Q: What does rVV10 give for tin monoxide (space group Pmn2₁) (ε_biax = +1% in the (001) plane)?
A: The elastic strain energy is 0.664 meV atom⁻¹ and the direction-averaged in-plane stress σip (positive for tension) is 0.523 GPa.

Task: estimate the PET-OMAD-S+D3(BJ) (machine-learned potential) result for BaSeWO6 (space group P3).
Answer: elastic constant C44 29.82 GPa, Poisson's ratio (Voigt–Reuss–Hill average) 0.309, longitudinal sound speed in the polycrystalline material 3.617 km s⁻¹, transverse sound velocity vt of the polycrystalline aggregate 1.900 km s⁻¹ and Debye temperature from elastic constants 255.9 K

Task: estimate the PBEsol+DMFT result for SrRh₂As₂ (space group I4/mmm) (ε_[001] = +1.2%, uniaxial).
Answer: largest screened d-shell local moment in the paramagnetic phase 0.086 μB, maximum instantaneous local moment of a d shell 1.209 μB and quasiparticle mass renormalization 1.080

Q: What does MACE-MPA-0 (machine-learned potential) give for CoAg₇ (space group I4/mmm) (remark: not the ground state)?
A: The V/N is 17 Å^3/atom.

Q: What does LDA give for C15 NbCr2 (space group Fd-3m)?
A: The V/N is 13 Å^3/atom.
Measurements on it find a volume of 14.13 Å³/atom (diffraction).

Task: estimate the PBEsol result for InGa₃Sb₄ (space group P4̄m2).
Answer: bulk modulus B0 49 GPa

Task: estimate the r²SCAN result for Ca₃MgO₄ (space group Pmmm).
Answer: V/N 13 Å^3/atom

Task: estimate the MS-PBEl result for Hf₂TiVN (space group P4/mmm).
Answer: V/N 16 Å^3/atom

Q: What does MACE-MPA-0 (machine-learned potential) give for Hg₂MnZnS₂Se₂ (space group P1)?
A: The arithmetic mean of the Voigt and Reuss shear moduli is 15.02 GPa, the E_Hill is 40.75 GPa, the Poisson's ratio (Voigt–Reuss–Hill average) is 0.357, the longitudinal sound speed in the polycrystalline material is 3.348 km s⁻¹, the transverse sound velocity vt of the polycrystalline aggregate is 1.580 km s⁻¹ and the Debye temperature from elastic constants is 179.5 K.

Q: What does r²SCAN give for D0a NbNi₃ (ε_biax = -1.6% in the (010) plane)?
A: The maximum first-shell Nb–neighbour separation r_max is 2.585 angstrom and the lattice strain Δd/d0 of the (010) planes is 1.358 %.

Q: What does PBEsol give for BeO (space group P42/mnm) (+1.5% biaxial strain in the (110) plane)?
A: The elastic strain energy is 4.656 meV atom⁻¹ and the direction-averaged in-plane stress σip (positive for tension) is 6.833 GPa.

Q: What does rMS-RPBEl give for AlScIn₂N₄ (space group Cmmm)?
A: The V/N is 12 Å^3/atom.